Calculated properties

LDA predicts that trigonal Zr5TaSiC3 (space group P3m1, No. 156) (on the lattice of Ti5TaSiC3) has a DOS within ~0.2 eV of E_F of 0.415 states/eV per atom.
HSE06+D3 predicts that C14H14Cl2HgN2O (space group P-1) (at 3 GPa) has a unit cell dimension a of 7.680 Å, a unit-cell parameter b of 9.034 Å, a unit cell dimension c of 9.629 Å, a crystal density of 2.552 g cm⁻³, an average nearest-neighbor distance of 1.244 Å and a shortest N–neighbor distance in the first coordination shell of 1.276 Å. When C14H14Cl2HgN2O (P-1) is measured, a = 7.972, b = 9.355, c = 10.602 Å (single crystal, 293 K, single-crystal X-ray diffraction, on the paper's own axes).